{"compound": "Cu3(AsO4)2", "space_group": "P-1", "measured": "Cu3(AsO4)2 (P21/c): volume 11.85 Å³/atom (diffraction)", "method": "r2SCAN meta-GGA", "cell volume per atom [A^3/atom]": 11.9}